CsGeI2Br in Pmmm, -1% biaxial strain in the (001) plane / DFT-PBE / lowest zone-centre optic mode frequency (negative when imaginary) -106.9 cm^-1
tetragonal PbSnSeTe in P4/mmm, -2% [110] uniaxial strain / DFT-PBEsol / total energy per atom referenced to zero strain 5.598 meV atom⁻¹ / σ (uniaxial, tension positive) -3.026 GPa
trigonal Ba3ZrPb2O9 in P-3m1 / DFT (r2SCAN) / V/N 15 Å3/atom
tetragonal LaPd2Ge2 in I4/mmm, at p = 6 GPa / DFT-PBEsol / V/N 18 Å3/atom
rhombohedral Mg4SSe3 in R3m / DFT-PBE (remark: without LO-TO splitting) / highest phonon wavenumber at q = 0 (without LO–TO splitting) 357 cm^-1
trigonal Cd3Hg3S5Se in P3m1 / DFT (r2SCAN) / V/N 26 Å3/atom
trigonal In2GaP2As in P3m1 / GFN1-xTB (tight binding) / c44 16.18 GPa / isotropic Poisson ratio (VRH) 0.343 / HV (empirical estimate) 3.399 GPa / speed of sound (longitudinal, polycrystalline) 4.439 km/s / isotropic aggregate VS 2.169 km/s / Debye temperature from elastic wave velocities 247.3 K
rock salt LiCl, at p = 4.5 GPa / GW (G0W0@PBE) / theoretical lowest direct bandgap 9.742 eV [measured: LiCl (NaCl structure, Fm-3m) at ambient pressure: band gap 9.4 eV]
orthorhombic MgSiO3 in Pbcn, +2.4% equibiaxial strain in (001) / PET-OMAD-S+D3(BJ) (machine-learned potential) / V/N 11 Å3/atom [measured: unstrained MgSiO3 (Pbcn): volume 11.19 Å³/atom (diffraction)]
Fe2CO in R-3m, no spin / DFT (r2SCAN) / DOS near EF (about ±0.4 eV) 1.151 states/eV per atom
monoclinic CoNi4Si10 in C2/m, +1% equibiaxial strain in (001) / DFT-PBE / DOS near EF (about ±0.4 eV) 0.218 states/eV per atom / total energy per atom referenced to zero strain 1.662 meV atom⁻¹ / average in-plane stress (tensile positive) 2.078 GPa
tetragonal Pb2SnSe2Te in I4mm, -2.25% [100] uniaxial strain / DFT-PBEsol / cell length c 18.55 Å / D_calc 7.730 g/cc / average nearest-neighbor distance 2.997 Å / shortest Se–X distance (X in the first shell) 2.949 Å / maximum distance from Se to its first-shell neighbors 3.192 Å / average Poisson strain 0.749 %
trigonal Ga2CS in P3m1 / DFT (LDA) / E_f -0.1 eV/atom
tetragonal RbCdSb in P4/nmm / PET-OMAD-S (machine-learned potential) / V/N 33 Å3/atom
orthorhombic CoAl7 in Pmmm, +0.5% equibiaxial strain in (001) / DFT-PBEsol / lattice parameter a 2.819 Å / lattice parameter b 3.811 Å / cell length c 11.03 Å / D_calc 3.471 g/cc / average nearest-neighbor distance 2.629 Å / shortest Al–X distance (X in the first shell) 2.464 Å
Au3In2Ag in C2/m, at 4 GPa / r²SCAN+rVV10 / DOS near EF (about ±0.2 eV) 0.263 states/eV per atom